Calculated properties

Crystal & Symmetry & System & experiment & Theory & Remark & Result \\
\hline
monoclinic Ni$_2$GeSi & P2$_1$/m & (001) surface plane, 11.5 Å slab & - & PBE & - & density of states at the Fermi energy 0.426 states/eV per atom \\
rhombohedral HfZr$_3$N$_4$ & R$\bar{3}$m & neutral Hf vacancy (VHf), 32-atom host supercell, chemical potentials taken from the elemental phases & - & PET-OMat-S (machine-learned potential) & - & ΔE$_f$ 2.7 eV \\
hexagonal ZrFe$_6$Si$_6$ & P6/mmm & - & - & LDA & not the ground state & theoretical band gap E$_g$ 0.0 eV \\
C14 Laves phase YRe$_2$ & - & - & - & AM05 & - & electronic DOS in a window of about ±0.4 eV centered on the Fermi energy 0.752 states/eV per atom \\
trigonal SnSTe & P3m1 & 2D sheet, 1 layer thick & - & PBE+D3(BJ) & doubtful & electron work function 4.8 eV \\
alpha-GeSe & - & 2D sheet, 3 monolayers & GeSe (Pnma): band gap 1.26 eV (nanostructure, 4 layers, diffuse reflectance) & HSE06 & - & theoretical band gap E$_g$ 1.4 eV \\
trigonal Sn$_2$GeSe$_6$ & P$\bar{3}$1m & 2D sheet, 2 monolayers & - & HSE06@PBE & - & theoretical direct gap E$_g$,dir 1.128 eV \\
orthorhombic Pb$_2$Si$_2$Ge$_3$C & Fmm2 & - & - & MACE-MPA-0 (machine-learned potential) & - & isotropic shear modulus μ (Hill approximation) 12.94 GPa; Hill Young's modulus E$_H$ 35.81 GPa; maximum zone-centre vibrational frequency of the computational cell 632.6 cm-1 \\
orthorhombic HfZrO$_4$ & Pmmn & neutral Hf antisite on the Zr site (HfZr), 48-atom host supercell, chemical potentials taken from the elemental phases & - & PBEsol & doubtful & ΔE$_f$ -0.3 eV \\
orthorhombic WMoSe$_2$Te$_2$ & Pmn2$_1$ & 2D sheet, 2 monolayers & - & PBE & doubtful & electron work function 4.4 eV \\
tetragonal CsLiTeO$_4$ & I$\bar{4}$ & (100) surface plane, 6.0 Å slab & - & PBE & - & ionisation energy 6.3 eV \\
hexagonal ScZn$_2$Te$_3$H & P$\bar{6}$m2 & (11$\bar{2}$0) surface plane, 5.8 Å slab & - & AM05 & doubtful: it includes the strain energy of another functional's geometry & surface formation energy 0.4 J m-2 \\
cubic SbO & Pm$\bar{3}$m & - & - & PBEsol & - & electronic DOS in a window of about ±0.4 eV centered on the Fermi energy 0.237 states/eV per atom \\
hexagonal ScRuP & P$\bar{6}$2m & neutral P vacancy (VP) (next to 3 Ru and 6 Sc), 27-atom simulation cell & - & PBE & - & electronic DOS in a window of about ±0.4 eV centered on the Fermi energy 0.501 states/eV per atom \\
tetragonal AgCuZn$_2$ & P4/mmm & - & - & PBE & without LO-TO splitting & highest-frequency Γ mode without LO–TO splitting 176 cm-1 \\
rock-salt SrTe & Fm-3m & - & smallest direct gap 3.6 eV (optical spectroscopy) & PBE & - & theoretical maximum bandgap in the neighbourhood of the Fermi energy 1.765 eV; theoretical HOMO-LUMO gap 1.765 eV \\
Ga4AlSbAs4 & Cm & - & - & MACE-MPA-0 (machine-learned potential) & - & E$_{form}$ -0.3 eV/atom \\
Cs3KBr4 & Im-3m & - & - & PBE & - & mean atomic volume 40 A^3/atom \\
Sb$_2$SeTe$_2$ & - & Br at the Se position (BrSe) in a sheet, with 25% bromine and +0.75% equibiaxial strain in the sheet plane & - & revPBE & doubtful: the moment doesn't fit the electron count, so bands are partly filled on this k-mesh & net magnetic moment of the simulation cell (spin only) 0.675 μ_B; maximum site-projected spin moment 0.033 μ_B \\
orthorhombic TiMoSi$_4$ & F222 & (110) surface plane, 6.1 Å slab & - & rVV10 & - & electronic DOS in a window of about ±0.2 eV centered on the Fermi energy 0.640 states/eV per atom \\
tetragonal TiWAgCu$_2$ & I4mm & (110) surface plane, 7.7 Å slab & - & r²SCAN & - & mean nearest-neighbour (NN) spacing 2.588 Å; slab thickness between the outermost nuclei 6.085 Å; closest atom–atom distance 2.520 Å \\
Al8C4S3O & R3m & - & - & r²SCAN & - & electron effective mass m* 0.36 mₑ \\
SrCa & P4/mmm & (110) surface, 17.3 Å film & - & AM05 & - & surface formation energy 0.4 J m-2 \\
CsCl-type FeAl & - & (110) surface plane, 8.1 Å slab & - & MEAM (force field) & - & surface formation energy 1.7 J m-2 \\